formula; space group; case; method; remark; result; expt.
hexagonal ScS (scandium monosulfide); P-6m2, hexagonal; -; MACE-MPA-0 (machine-learned potential); -; atomic volume 18 Å3/atom; ScS (Fm-3m): volume = 17.23 Å³/atom (diffraction)
orthorhombic Mo2RhAg; Pmmm, orthorhombic; -; DFT-PBEsol; -; lowest zone-center optical phonon frequency (negative if imaginary) 108.2 cm^-1; -
tetragonal MgLa2; P4/mmm, tetragonal; -; MACE-MPA-0 (machine-learned potential); -; atomic volume 33 Å3/atom; -
tetragonal CdSiN2; I-42d, tetragonal; -; DFT-PBEsol; -; atomic volume 12 Å3/atom; -
InB4Sb5; Imm2; -; DFT-PBEsol; -; lowest zone-center optical phonon frequency (negative if imaginary) 27.40 cm^-1; -
tetragonal Ga2BP3; I-4m2, tetragonal; -; DFT (r2SCAN); -; atomic volume 17 Å3/atom; -
trigonal RbPtO6Cl; P312, trigonal; uniaxial strain ∥ [0001]: -1%; DFT (r2SCAN); -; calculated lowest direct bandgap 2.271 eV; -
Rb2CuBi; Cmcm; -; r²SCAN+SOC; -; harmonic average of the effective mass of holes over crystal directions 0.933 mₑ; -
Ca2SnGeSe4; P2/m; -0.75% biaxial strain in the (001) plane; DFT (r2SCAN); without LO-TO splitting; highest-frequency Γ mode without LO–TO splitting 223 cm^-1; -
NH4At; Imm2; -1% biaxial strain in the (001) plane; DFT-PBEsol; -; "lowest zone-center optical phonon frequency (negative if imaginary) -80.61 cm^-1; average high-frequency dielectric constant 3.305; long-wavelength refractive index n∞ averaged over polarisation directions 1.818"; -
Cu2GeSiAs4; I-42m; -; DFT-PBEsol; -; calculated energy gap 0.0 eV; -
orthorhombic AgInSe; Cmcm, orthorhombic; lattice fixed to that of KInSe; PET-MAD-S 1.6 (machine-learned potential); without LO-TO splitting; highest-frequency Γ mode without LO–TO splitting 185 cm^-1; -
rhombohedral TiV2MoO6; R3, rhombohedral; -; DFT-PBEsol; without LO-TO splitting; highest-frequency Γ mode without LO–TO splitting 625 cm^-1; -
tetragonal Pb2In2O5; P4/mmm, tetragonal; -; DFT-PBEsol; doubtful; "average high-frequency dielectric constant 7.754; long-wavelength refractive index n∞ averaged over polarisation directions 2.785"; -
monoclinic Pb3HgTe4; C2/m, monoclinic; -; GFN1-xTB (tight binding); -; B0 86 GPa; -
orthorhombic HfTi2Fe3Al6; Imm2, orthorhombic; -; hybrid DFT (HSE06); -; atomic volume 14 Å3/atom; -